Calculated properties

Ag2 F7 Fe1 Ga1 in Imma; DFT-r2SCAN; net moment 0.0 μB per atom
Co1 Mn2 Pd1 in P-6m2; rSCAN (remark: not the ground state); net moment 2.4 μB per atom
Hf1 Mo2 Re1 S8 in P3m1, -4.5% [0001] uniaxial strain; MS2; net moment 0.0 μB per atom
FePtNi6 in P4/mmm, +4.5% biaxial strain in the (001) plane, other dimensions held; DFT-PBEsol; net moment 0.9 μB per atom
Cr1 P1 in Fm-3m; DFT-r2SCAN; net moment 1.5 μB per atom
Mn1 O6 Sr2 Ti1 in P4/mmm, -1% [100] uniaxial strain; DFT (LDA) (remark: not the ground state); net moment 0.3 μB per atom
TiYSc2O6 in P4/mmm; DFT-PBEsol; net moment 0.1 μB per atom
Co4 Ti1 W1 in F-43m; DFT-PBEsol; net moment 0.3 μB per atom
Fe4 O11 Sr4 in Cmmm, -1% [001] uniaxial strain; DFT-PBEsol; net moment 0.7 μB per atom
CoPtNi in Imm2, -2% biaxial strain in the (001) plane; DFT-PBE; net moment 1.0 μB per atom
Al1 Fe1 La2 O6 in R-3, -1.2% [1-100] uniaxial strain; DFT-PBEsol (remark: doubtful: the run may have ended in a false, metastable or unconverged electronic or spin state); net moment 0.1 μB per atom
L10 NiFe in P4/mmm, at 3 GPa; DFT-r2SCAN; net moment 1.7 μB per atom [measured: NiFe (alloy, Fm-3m) at ambient pressure: saturation moment per atom 1.64 μB (magnetic induction)]
Li2 Mn3 O8 Sb1 in C2/m; DFT-PBE; net moment 0.3 μB per atom
Br2 Co1 O2 Ti1, two-dimensional (2D) nanosheet; DFT-PBEsol; net moment 0.5 μB per atom
Cr2 Ge6 Ti1 in C222, -1.5% biaxial strain parallel to (001); BLYP; net moment 0.3 μB per atom
CdCl2-type NiCl2 in R-3m, pressure: 4.5 GPa; PBE+D3(BJ); net moment 0.7 μB per atom